When tetragonal SnMo6Si in P4/mmm, No. 123 is calculated with HSE06, the volume per atom is 15.5 Å³/atom.

When orthorhombic V2NbSb in Cmcm, No. 63 is calculated with PBEsol, the volume per atom is 16.7 Å³/atom.

When monoclinic Pd8Pt2Mn in C2/m, No. 12 (collinear AFM, moments changing sign from one (001) plane to the next) is calculated with r²SCAN, the volume per atom is 14.9 Å³/atom.

We ran r2SCAN0 on hexagonal K2Cs4SbP in P-6m2, No. 187 and found that its volume per atom is 46.2 Å³/atom.

We ran r²SCAN on SrAu2GeS2Se2 in P21212 (P21212 order with 54% unlike pairs) and found that its volume per atom is 26.2 Å³/atom.

Measurements on C22F14 (C2/m) at ambient pressure find a volume of 12.50 Å³/atom (diffraction). When monoclinic C22F14 in C2/m, No. 12 (at 2 GPa) is calculated with rVV10, the volume per atom is 11.1 Å³/atom.

In experiments on C12H20CoN2O12 (C2/m) at ambient pressure, the volume is 9.18 Å³/atom (293 K, diffraction). When monoclinic C12H20CoN2O12 in C2/m, No. 12 (at 1.5 GPa) is calculated with rVV10, the volume per atom is 8.6 Å³/atom.

We ran r2SCAN+D3(BJ) on trigonal Ga3In5Te4Se4 in P3m1, No. 156 and found that its volume per atom is 30.7 Å³/atom.

We ran LDA on CdMg5Se6 in P3m1 and found that its volume per atom is 25.6 Å³/atom.

We ran r²SCAN on orthorhombic Pd5SrGe2 in Immm, No. 71 (ε_biax = +1.2% in the (001) plane) and found that its volume per atom is 18.1 Å³/atom.

In the lab, VLuO4 (I41/amd) shows a volume of 12.80 Å³/atom (298 K, diffraction). We ran PET-OMat-S (machine-learned potential) on scheelite VLuO4 and found that its volume per atom is 11.6 Å³/atom.

In experiments on unstrained SnS (Pnma), the volume is 24.19 Å³/atom (diffraction). When α-SnS (ε_biax = -1.6% in the (001) plane) is calculated with PBEsol (remark: doubtful: it relaxed to a cell whose proportions differ from the given one's by over 8%), the volume per atom is 23.3 Å³/atom.

We ran PBEsol on tetragonal Mo3Co5 in P4/mmm, No. 123 (remark: not the ground state; doubtful: the run may have ended in a false, metastable or unconverged electronic or spin state) and found that its volume per atom is 12.1 Å³/atom.

We ran PBEsol on cubic CoLaBa2O6 in Fm-3m, No. 225 (ε_biax = +1% in the (001) plane) and found that its volume per atom is 14.7 Å³/atom.

We ran r²SCAN on ε-FeSi (ε_biax = -3% in the (110) plane) and found that its volume per atom is 10.2 Å³/atom.

We ran GFN1-xTB (tight binding) on monoclinic WNbSe4 in Pm, No. 6 and found that its volume per atom is 17.9 Å³/atom.

When Cr3S4 (C2/m) is measured, the volume is 15.71 Å³/atom (diffraction). When rhombohedral Cr3S4 in R-3, No. 148 is calculated with r²SCAN, the volume per atom is 16.1 Å³/atom.

When orthorhombic Zn4MgO5 in Immm, No. 71 is calculated with MACE-MPA-0 (machine-learned potential), the volume per atom is 10.1 Å³/atom.

We ran HSE06 on Li2ZnBr2I2 in P1 (-1% uniaxial strain along [010]) and found that its volume per atom is 31.8 Å³/atom.

In the lab, unstrained Nb3B4 (Immm) shows a volume of 10.97 Å³/atom (diffraction). When orthorhombic Nb3B4 in Immm, No. 71 (ε_biax = +1% in the (100) plane) is calculated with HSE12s, the volume per atom is 10.4 Å³/atom.

Measurements on Sb2O3 (Fd-3m) find a volume of 17.10 Å³/atom (diffraction). When rhombohedral Sb2O3 in R-3c, No. 167 is calculated with PBEsol, the volume per atom is 15.0 Å³/atom.

We ran EAM (force field) on monoclinic NiPdPtCo in P2/m, No. 10 and found that its volume per atom is 12.9 Å³/atom.

When tetragonal Ga2Co in P4/mmm, No. 123 is calculated with MACE-MPA-0 (machine-learned potential), the volume per atom is 14.8 Å³/atom.

We ran CHGNet 0.3.0 (machine-learned potential) on trigonal AuPdV2S4 in P312, No. 149 (under uniaxial strain of -0.5% in the [0001] direction) and found that its volume per atom is 16.5 Å³/atom.

When trigonal Al2ScB5N8 in P3m1, No. 156 is calculated with vdW-DF2, the volume per atom is 12.1 Å³/atom.

We ran PET-OMat-S (machine-learned potential) on monoclinic V3WP4 in Pm, No. 6 and found that its volume per atom is 13.7 Å³/atom.

We ran r²SCAN on rhombohedral Pt3Te2 in R32, No. 155 (ε_biax = +1.5% in the (11-20) plane) and found that its volume per atom is 21.6 Å³/atom.

When triclinic GaAlBe2Si2P6 in P1, No. 1 is calculated with r²SCAN, the volume per atom is 17.8 Å³/atom.

We ran PBEsol on orthorhombic Al4Cu3IrTa4 in Amm2, No. 38 (at 10 GPa) and found that its volume per atom is 13.9 Å³/atom.

We ran r²SCAN on rhombohedral Pb3MgS3Se in R3m, No. 160 (ε_biax = +1.5% in the (0001) plane) and found that its volume per atom is 25.4 Å³/atom.

When Pb2AlGaSn2H2 in P3m1 is calculated with PBEsol, the volume per atom is 20.5 Å³/atom.

We ran PBEsol on triclinic SnBa4Ge3O12 in P1, No. 1 (ε_biax = +1% in the (001) plane) and found that its volume per atom is 17.2 Å³/atom.